Simulation summary

At the PW91 level, LuAlTa2O8 (Immm) (remark: doubtful: it includes the strain energy of another functional's geometry) shows a formation energy per atom of -3.0 eV per atom. At the PBE level, Al5InP3As3 (P1) shows a formation energy per atom of -0.5 eV per atom. According to r2SCAN, MgCu2-type Ni2Sc has a D(E) averaged from about 0.4 eV below to about 0.4 eV above EF of 0.783 states/eV per atom. At the PBEsol level, AlZr2C MAX phase(11-20) surface (4.9 Å thick film) shows a D(E) averaged from about 0.2 eV below to about 0.2 eV above EF of 0.780 states/eV per atom. According to PBE, a neutral vacancy on the O sublattice (site 3 of 3) in orthorhombic tridymite (silicon dioxide) (C2221) (calculated in a cell of 36 atoms) has a mean radial shift ⟨Δr⟩ of the defect's first neighbours (negative if inward) of -0.305 angstrom and a max. displacement of host atoms of 0.698 angstrom. Experiment gives Mg0.5Zn0.5O (alloy, P63mc) a band gap of 4.5 eV (film). At the PBEsol level, ordered Mg0.5Zn0.5O(110) surface (P4/mmm) (8.5 Å thick film) shows a theoretical smallest direct gap of 2.682 eV. According to PBEsol, ordered Li2Ga2AlSn0.5Ge0.5 (Cm) has an average volume per atom of 18 Å3/atom. According to SevenNet-0 (machine-learned potential), Sr5P3O12 (P-1) has a θD^el of 334.1 K. As measured, Bi2MnTe4 (R-3m) has a band gap of 0.06 eV (film, 2 layers, 7 eV laser ARPES). At the optB88-vdW level, a nanosheet of Bi2MnTe4 (R-3m) (thickness of 2 layers) shows a theoretical energy band gap of 0.6 eV. When bulk ZnSe (wurtzite, P63mc) is measured, the band gap is 2.8 eV. According to PBEsol, 2H-zinc(II) selenide(10-10) surface (3.4 Å thick film) has a theoretical energy band gap of 2.3 eV. In the lab, SnO (P4/nmm) shows an electron affinity of 3.8 eV (printed film about 4 nm thick, UPS). At the rev-vdW-DF2 level, a sheet of alpha-SnO (P4/nmm) (2 layers) shows an electron affinity (EA) of 3.6 eV. According to PBE+D3(BJ), I substituting for Te (site 8 of 8) in W3MoTe8 (Pm) (1 in 16) has a D(E) averaged from about 0.4 eV below to about 0.4 eV above EF of 0.303 states/eV per atom. According to PET-MAD-S 1.6 (machine-learned potential), a neutral vacancy on the Se sublattice (site 4 of 5) in a sheet of Ga2In4Se5S (vs. pure elements, 36 atoms/cell) has an E_f of 2.3 eV. At the RPBE level, a (11-20) slab of InN (indium(III) nitride) (~7 Å thick, outermost In replaced by Al) shows an ionisation energy of 5.3 eV. According to LDA, AlGa2As3(010) surface (Imm2) (18.3 Å thick film) has a theoretical energy band gap of 0.9 eV. At the PBEsol level, Zn substituting for Ga in InGaAsSb (Pmm2) (under -2.4% of biaxial strain in the (100) plane ({100} on the underlying tetragonal axes), 25% Zn) shows an a-axis lattice constant of 4.223 angstrom, a b-axis length of 4.337 angstrom, a unit-cell parameter c of 5.977 angstrom, a mean dopant-site bond length (CN = 4) of 2.511 angstrom and a change in average atomic volume of -0.695 %. According to PET-OMat-S+D3(BJ) (machine-learned potential), WMoS3Se (Cm) has an average volume per atom of 18 Å3/atom. According to AM05, BiGaNi2 (Pmn21) (remark: doubtful: it includes the strain energy of another functional's geometry) has a formation energy per atom of -0.1 eV per atom. When bulk CuInSe2 (chalcopyrite, I-42d) is measured, the band gap is 1.04 eV. At the PBEsol level, chalcopyrite copper indium diselenide(110) surface (8.3 Å thick film) shows a theoretical energy band gap of 0.6 eV. At the PBE level, a nanosheet of B2PN shows a mean in-plane stiffness (2D Young's modulus) of 175.0 N/m. At the PBE+D3(BJ) level, a sheet of BiSbTe3 (R3m) (2 layers) shows a directionally averaged hole effective mass (harmonic mean) of 0.233 mₑ. According to PBE, ordered PdSi0.5Ge0.5 (Pmc21) (remark: doubtful: it includes the strain energy of another functional's geometry) has a mixing energy relative to PdSi and PdGe in the Pnma structure of 15.50 meV atom⁻¹. When bulk SiC (3C, F-43m) is measured, the smallest direct gap is 5.8 eV (X5v-X1c critical point transition, assigned with band calculation, reflectivity). At the HSE06 level, 2H-silicon carbide(10-10) surface (P63mc) (H-capped slab of thickness 13.3 Å) shows a theoretical smallest direct gap of 3.967 eV. At the SevenNet-l3i5 (machine-learned potential) level, Co2O3 (cobalt sesquioxide) (R-3c) shows a Hill shear modulus of 54.60 GPa, an E_Hill of 157.2 GPa, an elastic stiffness c11 of 545.9 GPa, an elastic stiffness c12 of 464.5 GPa, an elastic stiffness c13 of 390.5 GPa and an elastic stiffness c33 of 442.4 GPa. At the LDA level, the (010) surface of tsumgallite (HGaO2) (7.4 Å thick film) shows an electron affinity (EA) of 4.5 eV. At the PW91 level, substitutional Ta on the Ti site (site 2 of 2) in ordered Hf0.25Ti0.75O2 (Immm) (1 out of 9) (remark: doubtful: it includes the strain energy of another functional's geometry) shows a substitutional energy of 0.9 eV. According to PBE, MoW2(010) surface (Cmmm) (14.3 Å thick film) has a D(E) averaged from about 0.2 eV below to about 0.2 eV above EF of 0.883 states/eV per atom. According to PW91, Eu4SeS3 (Pm-3m) has a maximum site-projected spin moment of 6.737 μ_B. When GaSe (phase not stated) is measured, the electron affinity is 3.35 eV. At the PBEsol+D3(BJ)+SOC level, a nanosheet of β-gallium(II) selenide (thickness of 2 layers) shows an electron affinity (EA) of 4.0 eV. According to PBEsol, neutral antisite Fe on the La sublattice in AlFeLa2O6 (R-3) (calculated in a cell of 40 atoms) (remark: not the ground state; doubtful: the moment doesn't fit the electron count, so bands are partly filled on this k-mesh) has a net magnetic moment of the simulation cell (spin only) of 15.23 μ_B and a maximum site-projected spin moment of 3.874 μ_B. According to PBEsol, substitutional In on the Si site in ordered MgSn0.5Si0.5N2 (I-4) (1 out of 4) has an a-axis lattice constant of 4.734 angstrom, a unit-cell parameter c of 9.051 angstrom, a mean dopant-site bond length (CN = 4) of 2.109 angstrom and a change in average atomic volume of 3.900 %. At the PBEsol level, InAu3AgY (R3m) (remark: doubtful: it includes the strain energy of another functional's geometry) shows a formation energy per atom of -0.4 eV per atom.